{"formula": "C54 TiSi2", "sg": "Fddd", "case": "(001) surface, 8.6 Å film", "xc": "LDA", "vacuum work function [eV]": 3.70, "lab value": "TiSi2 (Fddd): work function 3.95 eV"}
{"formula": "monoclinic TiGeSi(001) slab", "sg": "C2/c, no. 15", "case": "4.3 Å film", "xc": "WC", "vacuum work function [eV]": 3.98}
{"formula": "monoclinic TaW(010) slab", "sg": "P2/m, no. 10", "case": "20.4 Å film", "xc": "r2SCAN", "vacuum work function [eV]": 4.83}
{"formula": "1H-CaAlSi(11-20) slab", "case": "12.6 Å film", "xc": "PBE", "vacuum work function [eV]": 4.13}
{"formula": "monoclinic HfZr2Ti3N6(100) slab", "sg": "C2/m, no. 12", "case": "14.0 Å film", "xc": "r2SCAN", "vacuum work function [eV]": 2.66}
{"formula": "orthorhombic TiVO4(010) slab", "sg": "Pmn2_1, no. 31", "case": "3.7 Å film", "xc": "PBE", "vacuum work function [eV]": 4.78}
{"formula": "trigonal GeSiCSn(11-20) slab", "sg": "P3m1, no. 156", "case": "5.6 Å film", "xc": "PBE", "vacuum work function [eV]": 4.88}
{"formula": "cubic SrPtSi(001) slab", "sg": "P2_13, no. 198", "case": "9.7 Å film", "xc": "WC", "vacuum work function [eV]": 2.98}
{"formula": "tetragonal LaPd2Ge2(100) slab", "sg": "I4/mmm, no. 139", "case": "8.7 Å film", "xc": "PBE", "vacuum work function [eV]": 3.78}
{"formula": "orthorhombic InSe(010) slab", "sg": "Pnnm, no. 58", "case": "11.1 Å film", "xc": "PBEsol", "vacuum work function [eV]": 4.43, "lab value": "InSe (R3m): work function 4.5 eV ((001) face, XPS secondary-electron cutoff)"}
{"formula": "NbSSe", "case": "Br_Se in a sheet, 8.33% Br", "xc": "RPBE", "remark": "doubtful", "vacuum work function [eV]": 5.70}
{"formula": "hexagonal PtAu(11-20) slab", "sg": "P-6m2, no. 187", "case": "7.0 Å film", "xc": "PBEsol", "vacuum work function [eV]": 5.18}